Computed values

Calculations on rhombohedral cadmium indium aluminum oxide (CdInAlO4) (space group R3m, rhombohedral) (P = 5 GPa) with PET-MAD-S 1.6 (machine-learned potential) yield a mean atomic volume of 11.9 A^3/atom.
With non-SCC DFTB (tight binding), we obtain for α-quartz SiO2 (space group P3221) (-2% uniaxial strain along [0001]) a mean atomic volume of 12.1 A^3/atom. In experiments on unstrained SiO2 (P3221), the volume is 12.56 Å³/atom (298 K, diffraction).
Calculations on tetragonal SSn3Te2 (space group I4/mmm, tetragonal) with DFT-LDA yield a mean atomic volume of 28.1 A^3/atom.
With DFT (PBE), we obtain for tetragonal mercury manganese telluride (HgMnTe2) (space group P-4m2, tetragonal) (biaxial ε∥ = -0.75%, (001) plane) a mean atomic volume of 33.3 A^3/atom.
With MEAM (force field), we obtain for aluminum nitride (AlN) (biaxial ε∥ = -2.4%, (10-10) plane) a mean atomic volume of 10.3 A^3/atom. In experiments on unstrained AlN (P63mc), the volume is 10.43 Å³/atom (diffraction).
With DFT (PBEsol), we obtain for rutile O2V (alternating spin-up and spin-down (110) planes) a mean atomic volume of 9.6 A^3/atom. When O2V (P42/mnm) is measured, the volume is 9.77 Å³/atom (diffraction).
With DFT (PBE), we obtain for orthorhombic HgO4S (space group Pmn21, orthorhombic) (remark: doubtful) a mean atomic volume of 14.0 A^3/atom. In the lab, it shows a volume of 12.59 Å³/atom (diffraction).
Calculations on Ga7AlP3As5 (space group Pm) (-1% biaxial strain in the (001) plane) with PET-OMAD-S (machine-learned potential) yield a mean atomic volume of 21.4 A^3/atom.
With MACE-MPA-0 (machine-learned potential), we obtain for orthorhombic intermetallic W2RuFe3 (space group Ama2, orthorhombic) (biaxial ε∥ = -0.5%, (010) plane) a mean atomic volume of 12.8 A^3/atom.
With PBE+U, we obtain for monoclinic barium vanadium oxide (Ba4V2O7) (space group P21/c, monoclinic) a mean atomic volume of 17.3 A^3/atom.
With PET-OMat-S (machine-learned potential), we obtain for CsCl-type RuTa a mean atomic volume of 15.9 A^3/atom. In experiments on it, the volume is 16.19 Å³/atom (diffraction).
With DFT (PBE), we obtain for monoclinic Fe3Se4 (space group C2/m) (spins ferromagnetic) a mean atomic volume of 16.4 A^3/atom. Measurements on Fe3Se4 (C2/m) find a volume of 17.70 Å³/atom (diffraction).
With PET-OMat-S (machine-learned potential), we obtain for orthorhombic ordered Ge1.5Si1.5N4 (space group Imm2, orthorhombic) a mean atomic volume of 9.3 A^3/atom.
With PET-MAD-S 1.6 (machine-learned potential), we obtain for monoclinic ordered Zr0.25Ti0.75Si (space group Pm, monoclinic) (biaxial ε∥ = -1.2%, (100) plane) a mean atomic volume of 15.3 A^3/atom.
Calculations on monoclinic ordered Hf1.5Zr1.5N2 (space group C2/m, monoclinic) (+1.5% [001] uniaxial strain) with DFT (PBE) yield a mean atomic volume of 14.4 A^3/atom.
With DFT (PBEsol), we obtain for rhombohedral intermetallic CoPt2Cu2 (space group R3m, rhombohedral) (-3% [11-20] uniaxial strain) a mean atomic volume of 12.8 A^3/atom.
Calculations on tetragonal hafnium vanadium oxide (HfV3O8) (space group P-4m2, tetragonal) with PW91 yield a mean atomic volume of 11.8 A^3/atom.
With PET-MAD-S 1.6+D3(BJ) (machine-learned potential), we obtain for monoclinic hafnium tin fluoride (HfSnF8) (space group P2, monoclinic) a mean atomic volume of 11.9 A^3/atom.
Calculations on orthorhombic lead tin titanium oxide (Pb3SnTi2O9) (space group Cmmm, orthorhombic) (P = 3 GPa) with r2SCAN meta-GGA yield a mean atomic volume of 12.5 A^3/atom.
With rev-vdW-DF2, we obtain for rhombohedral iron cobalt silicide (FeCoSi4) (space group R-3m, rhombohedral) (P = 5 GPa) a mean atomic volume of 12.6 A^3/atom.
With PET-OMat-S (machine-learned potential), we obtain for Y2O3 (space group R-3c) (-0.8% biaxial strain in the (11-20) plane) a mean atomic volume of 14.6 A^3/atom. Experiment gives unstrained Y2O3 (Ia-3) a volume of 14.87 Å³/atom (diffraction).
With PBE+D3(BJ), we obtain for wurtzite InSb (space group P63mc) a mean atomic volume of 35.0 A^3/atom. Experiment gives InSb (F-43m) a volume of 33.85 Å³/atom (diffraction).
Calculations on hexagonal zirconium tantalum indium carbide (ZrTaInC) (space group P-6m2, hexagonal) with PET-OMat-S (machine-learned potential) yield a mean atomic volume of 17.0 A^3/atom.
Calculations on Mg2TiZrO6 (space group R3) with rigid-ion Morse (force field) yield a mean atomic volume of 11.2 A^3/atom.
With DFT (PBE), we obtain for trigonal AlAs2Ga3P2 (space group P3m1, trigonal) a mean atomic volume of 22.2 A^3/atom.
Calculations on alpha-GeTe (space group R3m, rhombohedral) (biaxial ε∥ = +2.25%, (0001) plane) with DFT (PBE) yield a mean atomic volume of 28.8 A^3/atom. When unstrained GeTe (Fm-3m) is measured, the volume is 27.27 Å³/atom (diffraction).
Calculations on bcc Fe with DFT (PBE) yield a mean atomic volume of 11.5 A^3/atom. When it is measured, the volume is 11.64 Å³/atom (10 K, diffraction).
Calculations on orthorhombic niobium vanadium nitride (NbVN2) (space group Pmm2, orthorhombic) with r2SCAN meta-GGA yield a mean atomic volume of 9.7 A^3/atom.
With DFT (PBE), we obtain for Au a mean atomic volume of 18.2 A^3/atom. In the lab, Au (Fm-3m) shows a volume of 16.88 Å³/atom (293 K, diffraction).
Calculations on rhombohedral cesium hafnium titanium chloride (Cs4HfTiCl12) (space group R-3m, rhombohedral) with PET-OMat-S (machine-learned potential) yield a mean atomic volume of 33.7 A^3/atom.
Calculations on tetragonal BaO3Ti (space group P4mm, tetragonal) (+0.8% [001] uniaxial strain) with DFT (PBE) yield a mean atomic volume of 13.6 A^3/atom. As measured, unstrained BaO3Ti (P4mm) has a volume of 12.81 Å³/atom (298 K, diffraction).
Calculations on cubic cesium mercury telluride (Cs2HgTe) (space group Fm-3m, cubic) with DFT (PBEsol) yield a mean atomic volume of 42.6 A^3/atom.